Computed values

monoclinic SrV$_{2}$O$_{6}$ (C2/m), (010)-plane biaxial strain: +2.4% | DFT (PBEsol) (remark: doubtful: two programs disagree under PBEsol) | mean in-plane stress, positive in tension: 1.804 GPa
tetragonal ordered HgS$_{0.4}$Te$_{0.6}$ (I$\bar{4}$m2) | HISS | calculated smallest direct gap: 0.175 eV
hexagonal LaAu$_{5}$ (P6/mmm) | DFT (r2SCAN) | density: 14.74 g/cm³ | mean distance to the nearest neighbour: 2.878 Å | lattice constant a: 5.561 Å | lattice constant c: 4.726 Å | mean distance from the Au site to its first shell of neighbours: 2.831 Å
tetragonal ordered Mg$_{0.5}$Zn$_{0.5}$S (I$\bar{4}$2d) | DFT (PBEsol) | lowest optical phonon at the zone centre (negative if imaginary): 97.03 cm⁻¹
cubic Ba$_{2}$ZrSnO$_{6}$ (Fm$\bar{3}$m) | HISS+SOC | calculated band gap: 7.08 eV [experiment: BaZr0.5Sn0.5O3 (alloy, Pm-3m): band gap = 4.2 eV (UV-vis diffuse reflectance at room temperature)]
GeInF5 (C2/c) | DFT (PBEsol) (remark: doubtful: it relaxed to a cell whose proportions differ from the given one's by over 8%) | hole mass (harmonic mean over directions): 2.391 m_e | shear modulus (Hill average): 13.43 GPa | Young's modulus (Hill average): 34.03 GPa | Poisson's ratio (Hill average): 0.267 | longitudinal speed of sound in a polycrystal: 3.200 km/s
trigonal WTiSe$_{3}$Te (P3m1), under biaxial strain of -4.5% in the (0001) plane, other dimensions fixed | r²SCAN+D3(BJ) (remark: without LO-TO splitting) | top optical phonon: 371 cm⁻¹
cubic NbCo$_{2}$Zn (Fm$\bar{3}$m), (001)-plane biaxial strain: +2.4% | N12 | volume: 12.7 Å³ per atom
cubic Pd$_{6}$Ag$_{2}$B (Fm$\bar{3}$m) | DFT (r2SCAN) (remark: doubtful) | density of states within about 0.2 eV of the Fermi level: 0.299 states/eV per atom
trigonal RbAu$_{3}$Te$_{2}$ (P$\bar{3}$m1) | DFT (r2SCAN) | hole mass (harmonic mean over directions): 0.528 m_e
hexagonal AgZr$_{6}$Sn (P$\bar{6}$m2) | hybrid DFT (HSE06) | density of states within about 0.2 eV of the Fermi level: 0.786 states/eV per atom
monoclinic K$_{2}$MgZnSTe$_{2}$ (Cm) | PET-OMat-S (machine-learned potential) | volume: 31.9 Å³ per atom
monoclinic Na$_{2}$Ag$_{2}$ThS$_{4}$ (C2/m) | PET-OMat-S (machine-learned potential) | bulk modulus: 30 GPa
orthorhombic CaAg$_{3}$Ga$_{2}$ (Cmmm), (001)-plane biaxial strain: +2% | hybrid DFT (HSE06) | lowest optical phonon at the zone centre (negative if imaginary): 49.75 cm⁻¹
CuAlS2 (P63/mmc) | DFT-LDA | calculated band gap: 1.30 eV [experiment: CuAlS2 (I-42d): band gap = 3.4 eV]
rhombohedral Sc$_{2}$ZnSnO$_{6}$ (R3), -2% [0001] uniaxial strain | DFT (PBEsol) (remark: without LO-TO splitting) | top optical phonon: 636 cm⁻¹
tetragonal LaRhSi (P4/nmm) | vdW-DF-cx (remark: doubtful: it relaxed to a cell whose proportions differ from the given one's by over 8%) | density of states within about 0.2 eV of the Fermi level: 0.836 states/eV per atom
TiTaWMo (Pm) | PET-OMat-S (machine-learned potential) (remark: without LO-TO splitting) | top optical phonon: 243 cm⁻¹
Pb2GeSn (R-3m) | DFT (PBEsol) | lowest optical phonon at the zone centre (negative if imaginary): 19.76 cm⁻¹
orthorhombic ordered Sn$_{0.75}$Si$_{0.25}$O$_{2}$ (Immm) | PBEsol+D3(BJ) (remark: doubtful: it includes the strain energy of another functional's geometry) | energy of formation: -1.91 eV per atom
orthorhombic ZrF$_{4}$ (Fddd), constrained to the PtF$_{4}$ lattice | TASK | calculated smallest direct gap: 6.962 eV
orthorhombic WO$_{2}$F$_{2}$ (Cmcm) | DFT-LDA | volume: 12.0 Å³ per atom
tetragonal Sc$_{2}$Te (I4/mmm), under biaxial strain of +3% in the (001) plane, other dimensions fixed | HISS | density of states within about 0.2 eV of the Fermi level: 0.849 states/eV per atom | energy relative to the unstrained cell: 21.84 meV/atom | mean in-plane stress, positive in tension: 4.787 GPa
Pd9AlIn2 (Immm), +2.4% biaxial strain in the (001) plane, other dimensions held | PET-MAD-S 1.6 (machine-learned potential) | energy relative to the unstrained cell: 16.33 meV/atom | mean in-plane stress, positive in tension: 6.629 GPa
orthorhombic ordered Ta$_{3}$Te$_{1.5}$S$_{0.5}$ (Amm2), under uniaxial strain of -3% in the [010] direction, other dimensions fixed | r²SCAN+D3(BJ) | lowest optical phonon at the zone centre (negative if imaginary): 31.11 cm⁻¹
hexagonal Hf$_{2}$N$_{2}$Se (P6$_{3}$/mmc), under biaxial strain of +1.5% in the (0001) plane, other dimensions fixed | hybrid DFT (HSE06) | lowest optical phonon at the zone centre (negative if imaginary): 48.56 cm⁻¹
rhombohedral RbBrF$_{2}$ (R$\bar{3}$m), (0001)-plane biaxial strain: -0.75% | DFT (r2SCAN) (remark: without LO-TO splitting) | top optical phonon: 457 cm⁻¹
hexagonal LiBa$_{2}$AgP$_{2}$ (P$\bar{6}$m2) | DFT (PBEsol) (remark: doubtful) | static permittivity: 26.3
cubic PbZrF$_{6}$ (Fm$\bar{3}$m) | DFT-LDA | volume: 21.5 Å³ per atom
rhombohedral B$_{4}$NP$_{2}$As (R3m) | DFT (r2SCAN) | density: 3.735 g/cm³ | mean distance to the nearest neighbour: 1.835 Å | lattice constant a: 3.132 Å | lattice constant c: 30.48 Å | mean distance from the B site to its first shell of neighbours: 1.901 Å
hexagonal LaPtZn (P$\bar{6}$m2) | PET-OMAD-S (machine-learned potential) (remark: doubtful: it relaxed to a cell whose proportions differ from the given one's by over 8%) | lowest optical phonon at the zone centre (negative if imaginary): 74.65 cm⁻¹
rhombohedral Ga$_{2}$Y$_{3}$N$_{5}$ (R3m) | MACE-MPA-0 (machine-learned potential) | lowest optical phonon at the zone centre (negative if imaginary): 31.80 cm⁻¹